First-principles data

RuCoPtAl (F-43m) | DFT-LDA | net spin moment: 0.4 μB/atom
cubic CsKMoBr6 (F-43m, cubic), same cell size and shape as CsKUBr6 | DFT (PBEsol) | net spin moment: 0.2 μB/atom
monoclinic NiAu2 (C2/m, monoclinic), under 8 GPa | hybrid DFT (HSE06) | net spin moment: 0.3 μB/atom
tetragonal MnFe3 (P4/mmm, tetragonal) | DFT (PBEsol) | net spin moment: 1.8 μB/atom
orthorhombic CaMn2O5 (Pmmn, orthorhombic), [001] axis strained uniaxially by +3% | PBEsol+SOC | net spin moment: 0.0 μB/atom
TiPd6Ge6 (P6/mmm) | DFT (PBEsol) | net spin moment: 0.1 μB/atom
rhombohedral MgV3Fe8 (R3m, rhombohedral) | DFT (r2SCAN) (remark: doubtful) | net spin moment: 1.3 μB/atom
rhombohedral MnPdTe (R3m, rhombohedral) | DFT (r2SCAN) | net spin moment: 0.0 μB/atom
monoclinic MnRh2Cu6 (C2/m, monoclinic) | HISS | net spin moment: 0.6 μB/atom
tetragonal FePtPdNi5 (P4/mmm, tetragonal) | rSCAN | net spin moment: 0.9 μB/atom
Mn2IrCo2PdGa2 (P-4m2), at 2 GPa | TASK | net spin moment: 1.3 μB/atom
tetragonal Fe5PtCoNi3 (P4mm, tetragonal), under biaxial strain of +1.6% in the (001) plane | DFT (PBEsol) | net spin moment: 1.7 μB/atom
rhombohedral Rh4Ni (R-3m, rhombohedral) | hybrid DFT (HSE06) | net spin moment: 0.3 μB/atom
Heusler MnCo2Ge, under biaxial strain of +1.6% in the (001) plane | DFT (r2SCAN) | net spin moment: 1.3 μB/atom; vs lab value: unstrained MnCo2Ge (Fm-3m): saturation moment per atom 1.267 μB (5 K, SQUID magnetometry)
cubic Fe3IrN (Pm-3m, cubic) | hybrid DFT (HSE06) | net spin moment: 2.0 μB/atom
tetragonal LaMnIn5 (P4/mmm, tetragonal), under biaxial strain of -1% in the (100) plane | WC | net spin moment: 0.4 μB/atom